PW91 run on fcc nickel finished: average DOS within approximately ±0.2 eV of the Fermi level = 1.587 states/eV per atom, mean Fermi speed = 2.924 10⁵ m/s, spin polarization around the Fermi energy = -78.58 %, maximum atom-resolved spin moment = 0.644 μ_B [lab value: ordered moment 0.6 μB (for Ni, reduced to saturation at 0 K)]
HSE06 run on Ti3N2P2 (P21/m) finished: calculated bandgap = 0.0 eV
rSCAN run on La2Au2GePb (P3m1) (remark: doubtful) finished: average DOS within approximately ±0.2 eV of the Fermi level = 0.109 states/eV per atom
PBE run on TiTaN2 (P-6) finished: ΔE_f = -1.3 eV per atom